Calculated properties

Formula & Symmetry & Case & measured & Theory & Volume [Å³/atom] \\
\hline
ordered Sr0.5Ca0.5O & R-3m & uniaxial strain ∥ [0001]: +1.2% & - & DFT (LDA) & 15 \\
Sr2SiCO6 & R32 & - & - & SevenNet-l3i5+D3(BJ) (machine-learned potential) & 15 \\
barium hydride chloride (BaHCl) & P6_3/mmc & - & BaHCl (P4/nmm): volume = 23.32 Å³/atom (diffraction) & PET-OMAD-S (machine-learned potential) & 23 \\
CuAu-type In0.5Ga0.5As & - & - & - & PET-OMAD-S+D3(BJ) (machine-learned potential) & 25 \\
Janus SnSSe & - & - & - & SevenNet-0+D3(BJ) (machine-learned potential) & 23 \\
WCr2B3 & Amm2 & biaxial ε∥ = -1%, (001) plane & - & DFT-PBEsol & 9 \\
La2PbHfO6 & R-3 & - & - & DFT-PBEsol & 16 \\
FePtPdNi & Pmmm & uniaxial strain ∥ [010]: +1% & - & DFT-PBEsol & 13 \\